Q: What does HSE06@PBE give for SnSi2Ge3 [I-4m2]?
A: The computed band-gap energy is 0.70 eV.

Task: estimate the DFT-r2SCAN result for ordered Hg0.5Zn0.5O [Cmmm].
Answer: computed band-gap energy 0.00 eV

Q: What does DFT-PBEsol give for low kalsilite (KAlSiO4) (under biaxial strain of +2% in the (0001) plane)?
A: The computed band-gap energy is 4.36 eV.

Q: What does HSE06@PBE give for InGaAl2O6 [Cm]?
A: The computed band-gap energy is 4.51 eV.

Q: What does DFT-HSE06 give for TiSn2S2Se4 [P3m1]?
A: The computed band-gap energy is 0.59 eV.

Task: estimate the B3LYP result for Pb2TiSnO6 [Pmm2].
Answer: computed band-gap energy 3.48 eV

Q: What does DFT-r2SCAN give for a two-dimensional structure of VSnS4 (isotropic in-plane strain of -2%)?
A: The computed band-gap energy is 0.00 eV.

Task: estimate the GW (G0W0@LDA) result for cubic perovskite PbSnO3 [Pm-3m].
Answer: computed band-gap energy 3.01 eV
In experiments on PbSnO3 (Fd-3m), the band gap is 2.8 eV (powder, UV-vis diffuse reflectance).

Q: What does DFT-PBEsol give for IrSb3 [Im-3] (under uniaxial strain of -1.6% in the [111] direction)?
A: The computed band-gap energy is 0.17 eV.

Q: What does PBE0@PBE give for SnHfO3 [R-3]?
A: The computed band-gap energy is 3.81 eV.

Q: What does GW (G0W0@PBE) give for CdZnGe2O6 [R3]?
A: The computed band-gap energy is 3.59 eV.

Task: estimate the DFT-r2SCAN result for CaTiO3 [R3m].
Answer: computed band-gap energy 2.89 eV
As measured, CaTiO3 (Pnma) has a band gap of 3.49 eV.